CsInCl3 (I4/m): calculated and measured properties

### Band gap
| source | value | notes |
|---|---|---|
| r2SCAN meta-GGA | 2.26 eV | calculated |
| BLYP | 1.93 eV | calculated |
| rev-vdW-DF2 | 1.80 eV | calculated |
| HSEsol | 2.70 eV | calculated |
| PBE0 | 3.68 eV | calculated |
| RPBE | 2.13 eV | calculated |
| r2SCANh, on the r2SCAN+rVV10 structure | 2.62 eV | calculated |
| r2SCAN+D3 | 2.16 eV | calculated |
| TASK, on the r2SCAN+rVV10 structure | 2.75 eV | calculated |
| DFT (PBEsol) | 1.73 eV | calculated |
| DFT (PBE) | 2.02 eV | calculated |
| HSE06 hybrid DFT | 2.98 eV | calculated |
| DFT-LDA | 1.47 eV | calculated |
| r2SCAN0, on the r2SCAN+rVV10 structure | 3.42 eV | calculated |
| measured | 3.0 eV | optical gap, charge-ordered distorted double perovskite, 300 K, optical absorbance |
| measured | 2.9 eV | optical gap, charge-ordered distorted double perovskite, 300 K, optical absorbance in diamond anvil cell |